Computed values

1. dhcp palladium (P6₃/mmc, hexagonal): SevenNet-l3i5 (machine-learned potential) mean atomic volume 15 Å³ per atom [measured: Pd (Fm-3m): volume = 14.75 Å³/atom (diffraction)]
2. nickel (Ni) (Fm3̄m, cubic): DFT (PBEsol) mean atomic volume 10 Å³ per atom [measured: volume = 10.94 Å³/atom (293 K, diffraction)]
3. Sn4Ge9Si3 (P3m1): GFN1-xTB (tight binding) mean atomic volume 26 Å³ per atom
4. Al₂Ga₃InN₆ (P3m1, trigonal), -2.25% biaxial strain in the (0001) plane: PET-OMAD-S+D3(BJ) (machine-learned potential) mean atomic volume 11 Å³ per atom
5. YSc2InN4 (I-4m2), -3% uniaxial strain along [110]: DFT (PBEsol) mean atomic volume 12 Å³ per atom
6. MoWO₄ (P6̄m2, hexagonal), +0.5% uniaxial strain along [1-100]: DFT-LDA mean atomic volume 11 Å³ per atom
7. WTiO₅ (Pmn2₁, orthorhombic), -1.2% biaxial strain in the (001) plane: r2SCAN meta-GGA mean atomic volume 13 Å³ per atom
8. cubic tungsten trioxide, +1% biaxial strain in the (001) plane: rSCAN mean atomic volume 14 Å³ per atom [measured: unstrained WO3 (P21/c): volume = 13.22 Å³/atom (diffraction)]